Ca2Mg4Se3S3 in #13, 2 + 2 superlattice | DFT (PBEsol) (remark: doubtful) | effective mass of electrons: 0.44 m_0
Ag2BrI, ultrathin sheet, two layers, turned 180°, I over Br | DFT (LDA) (remark: doubtful) | IP: 6.2 eV
Ni in Fm-3m | TM | density of states within about 0.4 eV of the Fermi energy: 1.309 states/eV per atom | spin polarization near the Fermi level: -72.97 % | largest local magnetic moment (spin contribution): 0.689 μ_B [measured: ordered moment 0.6 μB (fcc, for Ni, 0 K, neutron diffraction)]
CaMgPN3 in #8, 1 + 1 superlattice | hybrid DFT (HSE06) | calculated band gap: 4.1 eV
Cu4Sn2BiSb in #187, 1 + 1 superlattice | PET-MAD-S 1.6 (machine-learned potential) | mean atomic volume: 20 Å³ per atom
SrAuSn2 in Cmcm | DFT (PBEsol) | density of states within about 0.4 eV of the Fermi energy: 0.343 states/eV per atom
CuInSeS in #81, 2 + 2 superlattice | hybrid DFT (HSE06) | calculated band gap: 1.0 eV [measured: CuInSeS (alloy, I-42d): band gap 1.2 eV]
W4RuRhAg2 in #123, 1 + 1 superlattice | HSEsol | calculated band gap: 0.0 eV
TiGaRuIr in #216, 1 + 1 superlattice | hybrid DFT (HSE06) (remark: doubtful: it includes the strain energy of another functional's geometry) | formation energy per atom: -1.1 eV/atom
HfTiGe2O8 in #13, 2 + 2 superlattice | DFT (PBEsol) | mean atomic volume: 10 Å³ per atom
Tl2Ag2SeS in #99, 1 + 1 superlattice | MS2 | formation energy per atom: -0.2 eV/atom
Ta4Nb2Mo3W3 in R-3m, 1 + 1 superlattice | r2SCAN+SOC | calculated band gap: 0.0 eV